1. Ga2H3P3SeZn (Cmc2_1, orthorhombic): r2SCAN cell volume per atom 17.7 Å^3/atom
2. NaScCl4 (P2/m): HSE06+D3 cell volume per atom 23.8 Å^3/atom; vs measured: NaScCl4 (Pbcn): volume 25.52 Å³/atom (diffraction)
3. K2Pb6Sc (P-3m1, trigonal): r2SCAN cell volume per atom 32.9 Å^3/atom
4. AlAsS4 (I-4, tetragonal): rev-vdW-DF2 cell volume per atom 23.4 Å^3/atom
5. AgBiBr2S (Cmcm, orthorhombic): optB86b-vdW cell volume per atom 25.9 Å^3/atom
6. As4SeS4 (C2/c): r2SCAN+rVV10 cell volume per atom 26.2 Å^3/atom
7. C3MoNb2 (P6_3/mmc, hexagonal): r2SCAN cell volume per atom 10.9 Å^3/atom
8. Br3LuSe2W (C2, monoclinic): r2SCAN+rVV10 cell volume per atom 27.6 Å^3/atom
9. Au3Bi2Hg (R-3m, rhombohedral): r2SCAN cell volume per atom 22.3 Å^3/atom
10. In4S3 (Pnnm, orthorhombic): r2SCAN cell volume per atom 26.1 Å^3/atom
11. BiK5O4W (C2, monoclinic), spin polarization neglected: r2SCAN cell volume per atom 26.5 Å^3/atom
12. Ba2Pd4SSb2 (P-3m1, trigonal): PBEsol cell volume per atom 23.7 Å^3/atom
13. IrK2Se6 (R-3, rhombohedral): r2SCAN+rVV10 cell volume per atom 25.4 Å^3/atom
14. Ta6TiW (R3m, rhombohedral): PBE cell volume per atom 17.8 Å^3/atom
15. HIrPSr (P-6m2, hexagonal): r2SCAN+rVV10 cell volume per atom 15.5 Å^3/atom
16. BRuTi (P-62m, hexagonal): r2SCAN cell volume per atom 11.5 Å^3/atom
17. HgO4W (P2/c, monoclinic): r2SCAN cell volume per atom 13.1 Å^3/atom; vs measured: HgO4W (C2/c): volume 13.47 Å³/atom (295 K, diffraction)
18. K2O6ScTc (Fm-3m, cubic): r2SCAN cell volume per atom 12.7 Å^3/atom
19. RuTa2W (Fm-3m, cubic): r2SCAN cell volume per atom 16.2 Å^3/atom
20. AlNaO4Si (Pna2_1, orthorhombic): r2SCAN+rVV10 cell volume per atom 12.9 Å^3/atom; vs measured: AlNaO4Si (P32): volume 13.44 Å³/atom (300 K, diffraction)
21. Sc(SeH)S (Cmc21): HSE06+D3 cell volume per atom 20.6 Å^3/atom
22. ThSbSe (P4/nmm): r2SCAN cell volume per atom 26.9 Å^3/atom
23. Li2MnP2 (P-3m1, trigonal): r2SCAN cell volume per atom 15.0 Å^3/atom
24. beta-Br3Sb: r2SCAN+D3 cell volume per atom 34.0 Å^3/atom; vs measured: volume 34.31 Å³/atom (diffraction)
25. Na6O5Zr (I4mm, tetragonal): r2SCAN cell volume per atom 13.2 Å^3/atom
26. As2ClGa3S (R3m, rhombohedral): vdW-DF3-opt2 cell volume per atom 23.6 Å^3/atom
27. Al2SiW9 (P-3c1, trigonal): r2SCAN cell volume per atom 15.2 Å^3/atom
28. AsTe2Th (Cmcm, orthorhombic): r2SCAN+rVV10 cell volume per atom 28.7 Å^3/atom
29. BiLiTe2 (Fdd2, orthorhombic): r2SCAN+D4 cell volume per atom 30.2 Å^3/atom
30. ThZrSe6 (Pm): HSE06+D3 cell volume per atom 25.0 Å^3/atom
31. KNaO (F-43m, cubic): r2SCAN cell volume per atom 18.1 Å^3/atom
32. NaCu3Se2 (C2/m): r2SCAN+rVV10 cell volume per atom 17.8 Å^3/atom